compound & symmetry & case & functional & calculated band gap [eV] & expt. \\
\hline
monoclinic Br3 Ca1 Cl1 In1 Tl1 & Cm, No. 8 & - & hybrid DFT (HSE06) & 3.8 & - \\
HfSnGe2O8 & Imm2 & - & DFT (r2SCAN) & 2.4 & - \\
tetragonal Cd1 Zr2 & I4/mmm, No. 139 & - & DFT (r2SCAN) & 0.0 & - \\
In5SnSb3Te & P1 & -3.6% uniaxial strain along [010], other dimensions held & HSEsol & 0.3 & - \\
rhombohedral zirconium disulfide & R$\bar{3}$m, No. 166 & at a pressure of 1 GPa & HSEsol & 1.3 & ZrS2 (1T, P-3m1) at ambient pressure: band gap = 1.7 eV \\
monoclinic ordered Sc$_{0.75}$Al$_{0.25}$N & C2/m, No. 12 & - & DFT (LDA) & 0.2 & - \\
ScTiCu4ZnAl & P4/mmm & - & LAK & 0.0 & - \\
kesterite copper zinc germanium sulfide & - & (110) in-plane biaxial strain of +3% & DFT (r2SCAN) & 0.8 & unstrained Cu2ZnGeS4 (I-4): band gap = 2.25 eV (single crystal, spectroscopic ellipsometry at room temperature) \\